Crystal & Space group & System & measured & Theory & Cell volume per atom [Å³ per atom] \\
\hline
Fe$_2$NiIr & P4/mmm, no. 123 & - & - & r²SCAN & 12.6 \\
KLi$_2$CuMo$_2$O$_8$ & P$\bar{3}$, no. 147 & - & - & r²SCAN & 12.9 \\
BaAu$_2$ & Pnma, no. 62 & - & BaAu2 (P6/mmm): volume 27.44 Å³/atom (diffraction) & PBE & 30.2 \\
Li$_4$Cr$_5$O$_{10}$ & R$\bar{3}$m, no. 166 & - & - & r²SCAN & 9.1 \\
Cr2Mo2N5 & I4/mmm & - & - & r²SCAN & 10.0 \\
Cu$_2$PdBr$_4$ & P4/mcc, no. 124 & - & - & r²SCAN+rVV10 & 23.9 \\
RbKSn$_2$ & C2/c, no. 15 & - & - & r²SCAN & 42.0 \\
Cs$_3$PtI & R$\bar{3}$, no. 148 & - & - & PBE & 60.4 \\
Tl$_2$SbF$_5$ & Cmcm, no. 63 & - & - & PBE & 21.7 \\
half-Heusler MnPdTe & - & - & - & r²SCAN & 21.0 \\
LiCrGeO$_4$ & P$\bar{4}$m2, no. 115 & - & - & HSE06 & 9.8 \\
K2LiGaAs2 & Pmmn & - & K2LiGaAs2 (Cmce): volume 24.63 Å³/atom (diffraction) & r²SCAN+rVV10 & 26.3 \\
AgPd$_2$Br$_5$ & Fdd2, no. 43 & spin polarization neglected & - & r²SCAN+rVV10 & 26.8 \\
LiMgPdSb & F-43m & - & - & PBE & 17.6 \\
MnRe$_2$O$_8$ & Cm, no. 8 & - & - & r²SCAN+U & 22.5 \\
NiMnO2(OH)2 & P21 & - & - & r²SCAN+U & 7.7 \\
NaBe$_2$BO$_3$F$_2$ & R3, no. 146 & - & NaBe2BO3F2 (C2): volume 10.66 Å³/atom (diffraction) & r²SCAN & 8.3 \\
Rb$_4$Au$_2$Te & I4/mmm, no. 139 & - & - & r²SCAN & 42.1 \\
La$_8$LuIr & Cmcm, no. 63 & - & - & r²SCAN & 34.9 \\
CaCe(AsO4)2 & I-4m2 & - & - & r²SCAN & 13.5 \\
W$_2$Cl$_7$ & P4$_2$/mmc, no. 131 & - & - & r²SCAN+U+rVV10 & 27.2 \\
KPdF$_3$ & Pnma, no. 62 & - & - & r²SCAN & 15.2 \\
V5GaAl2 & Pmm2 & - & - & PBE & 14.1 \\
WRuB & Pmma, no. 51 & - & - & r²SCAN & 11.6 \\
FeRhIr & I4mm, no. 107 & - & - & r²SCAN & 13.4 \\
NaMnP$_2$O$_7$ & P1, no. 1 & - & NaMnP2O7 (P-1): volume 12.18 Å³/atom (diffraction) & r²SCAN+U & 11.1 \\
rhombohedral BiAlO$_3$ & - & - & - & vdW-DF3-opt2 & 11.1 \\
Cs$_4$SbF & I4$_1$/a, no. 88 & spin polarization neglected & - & PBE & 55.2 \\
MgCu2-type PrOs$_2$ & - & - & volume 18.75 Å³/atom (diffraction) & PBE & 19.3 \\
Ga$_2$SnTe$_3$ & R3m, no. 160 & - & - & r²SCAN & 34.4 \\
Ni$_9$Zn$_7$B$_4$ & Pm, no. 6 & - & - & r²SCAN & 10.5 \\
SrZn$_2$P$_2$ & P$\bar{3}$m1, no. 164 & - & - & r²SCANh & 20.5 \\